Calculated properties

HSE gives Rb₂CuVCl₆ (P-3m1, #164) a calculated band gap of 1.6 eV.

r²SCAN predicts that Mg₅IrAu₂ (Pbam, #55) has a calculated band gap of 0.0 eV.

HSE predicts that Ca₂ScMoO₆ (P2₁/c, #14) has a calculated band gap of 1.2 eV.

HSE predicts that SrAuP (P6₃/mmc, #194) has a calculated band gap of 0.0 eV.

r²SCAN predicts that Ba₂SrZn₆ (P6/mmm, #191) has a calculated band gap of 0.0 eV.

HSE gives C₁₀H₁₀Cl₂N₂Si (P-1, #2) a calculated band gap of 3.6 eV.

HSE predicts that Cs₂ZrCl₆ (Fm-3m, #225) has a calculated band gap of 5.0 eV. In the lab, Cs2ZrCl6 (Fm-3m) shows an optical gap of 4.77 eV (nanostructure, UV-visible absorption onset).

HSE gives RuMo₂Se₄ (P-1, #2) a calculated band gap of 0.9 eV. Measurements on RuMo2Se4 (Chevrel phase, R-3) find a band gap of 1.3 eV.